First-principles data

Crystal, Space group, Case, Theory, Result, measured
keatite (SiO2), P43212, -, r2SCAN meta-GGA, magnetization M 0.0 μ_B/atom, -
tetragonal Pt2CoFe, I4/mmm, -, r2SCAN meta-GGA, maximum local moment m_max 3.38 Bohr magnetons; saturation magnetization 1.28 T; abs(P(E_F)) 34 %; E(lowest non-FM order) − E(FM) 22 meV per magnetic atom, -
rhombohedral Zr2Na4Si3O12, R-3c, -, r2SCAN meta-GGA, volume 13 Å3/atom, volume 12.87 Å³/atom (diffraction)
orthorhombic K3GdB2O6, Pnma, -, an estimate of Ce³⁺'s light (r2SCAN+U ΔSCF and a learned potential's force constants), estimated Stokes shift for trivalent cerium 0.16 eV; estimated PL linewidth of each Ce(III) doublet component at T = 300 K 168 meV, -
WO3, R3c, -, HSE06 hybrid DFT, theoretical minimum direct band gap 3.53 eV, "WO3 (P21/c): smallest direct gap 3.5 eV (direct optical gap, photoelectrochemical)"
rhombohedral Mo3W4PdS14, R3, H_i, "r2SCAN+rVV10, against HSE06's band edges", donor CTL below the CB minimum 0.57 eV; acceptor ionization energy 1.25 eV; deepest defect level measured from the nearest band edge 0.57 eV; formation energy of H_i⁺ at the VBM 1.18 eV, -
(100)-oriented cubic Sr7NaGe8O24 surface, Pm-3m, -, r2SCAN meta-GGA, E_surf 1.2 J m-2, -
hexagonal Ta3MnO6, P6322, -, r2SCAN meta-GGA, maximum local moment m_max 4.25 Bohr magnetons; saturation magnetization 0.46 T; abs(P(E_F)) 24 %; E(lowest non-FM order) − E(FM) 5 meV per magnetic atom, -